Calculations on rutile GeO2 (P42/mnm) (+0.75% biaxial strain in the (001) plane) with GGA-PBEsol yield a volume per atom of 9.5 Å3/atom. When unstrained GeO2 (P42/mnm) is measured, the volume is 9.21 Å³/atom (diffraction).